Computed values

1. Na₄AgI₅ (11-20) surface [R-3m], d_slab = 4.5 Å: r²SCAN ionization potential 5.69 eV
2. Pb₂ZnO₂Cl₂ [C2/m], two-dimensional structure, 2 ML: vdW-DF-cx ionization potential 5.56 eV
3. SrYAgSe₃ (100) surface [P2₁/m], d_slab = 8.0 Å: HSE ionization potential 6.01 eV
4. Cd₂SnS₂Se (11-20) surface [P3m1], d_slab = 4.0 Å: WC ionization potential 5.50 eV
5. LaCu₂InO₄ (11-20) surface [P-3m1], d_slab = 7.2 Å: r2SCAN+rVV10 ionization potential 4.12 eV
6. ZnAlNO [Pca21], (100) surface, 13.7 Å film: HSE ionization potential 6.17 eV
7. BiGaO3 [P21/c], (001) surface, 3.8 Å film: HISS+SOC ionization potential 7.25 eV
8. Ba2HgAsSb [P21/m], (010) surface, 9.4 Å film: r2SCAN+SOC ionization potential 3.89 eV
9. CdHgZn3Te5 [R3m], (11-20) surface, 4.4 Å film: HSE ionization potential 5.82 eV
10. NaAsS₂ (001) surface [C2/c], d_slab = 8.2 Å: vdW-DF2 ionization potential 5.32 eV
11. rhombohedral tungsten(IV) sulfide, two-dimensional structure, 2 ML: rev-vdW-DF2 (remark: doubtful) ionization potential 5.57 eV [expt.: WS2 (R3m): ionisation energy = 5.74 eV (film, 1 layer)]
12. Ca₂PbBr₆ (10-10) surface [P-31m], d_slab = 6.3 Å: GGA-PBEsol ionization potential 6.13 eV
13. Si₂GeSn (100) surface [P2/m], H-terminated 13.3 Å slab: HISS+SOC ionization potential 4.62 eV
14. Zr₂TiS₃Se₃ [Cm], two-dimensional structure, 2 ML: HSE06+D3 ionization potential 6.19 eV
15. MgPbSnSe₃ (11-20) surface [P3m1], d_slab = 8.3 Å: HSEsol ionization potential 5.21 eV
16. Ga2SeS [R3m], sheet, 1 layer: DFT-LDA (remark: doubtful) ionization potential 6.32 eV